* CuCl2, freestanding sheet, in-plane uniaxial ε = +1.2%, ⊥ shortest lattice translation: r²SCAN ionisation energy 7.11 eV
* Pt5NiAs (P4/mmm): BEEF-vdW average volume per atom 16.1 Å3/atom
* KAuCl4 (P2_1/c), +2.4% axial strain in the [010] direction: r²SCAN average volume per atom 28.5 Å3/atom; vs experiment: unstrained KAuCl4 (P21/c): volume 27.61 Å³/atom (diffraction)
* Cs2NaBi (P6_3/mmc): LDA bulk modulus B_0 16 GPa
* WRu4 (I4/m), in the WAl4 lattice: WC calculated band gap 0.00 eV
* Bi3O4Br (P4/mmm): LAK directional harmonic mean hole mass ⟨1/m_h*⟩⁻¹ 3.114 mₑ
* Cs2PbTe2 (Ibam), ε_biax = +1.2% in the (001) plane: r²SCAN average volume per atom 52.5 Å3/atom
* Bi2In2Sb2Te9 (C2/m): LDA (remark: doubtful: it includes the strain energy of another functional's geometry) ΔH_f -0.19 eV per atom
* Mg2CdZnO4 (Pm), +0.8% axial strain in the [100] direction: MACE-MPA-0+D3(BJ) (machine-learned potential) average volume per atom 13.0 Å3/atom
* Ba2La2O5 (P2_1/c), ε_biax = +0.75% in the (001) plane: HSE06 calculated E_g^dir 5.327 eV
* In3AsS3 (Cm), ε_biax = -2.25% in the (010) plane: MACE-MPA-0 (machine-learned potential) strain energy 5.500 meV atom⁻¹, mean in-plane stress (negative in compression) -1.385 GPa
* In5Ga3As8 (Pmm2), Pmm2 site ordering, fraction of unlike pairs = 54%: SevenNet-l3i5 (machine-learned potential) ΔE relative to the Pmm2 ordered structure (38% unlike pairs) -1.591 meV atom⁻¹
* Au3TaSe4 (Ima2): r²SCAN electronic density of states near the Fermi level (within about 0.4 eV) 0.362 states/eV per atom, energy relative to the P-43m ordering 155.8 meV atom⁻¹
* HgInAsSe (R3m): r²SCAN average volume per atom 29.1 Å3/atom
* Sc6TeSe (Amm2): r²SCAN d_max from Sc to its first coordination shell 3.383 Å
* TaNb5W4Co2 (I4mm), in the TaNb5W4Mo2 lattice: r²SCAN ⟨d_NN⟩ 2.780 Å, ⟨d⟩ from the Co site to its 8 NNs 2.758 Å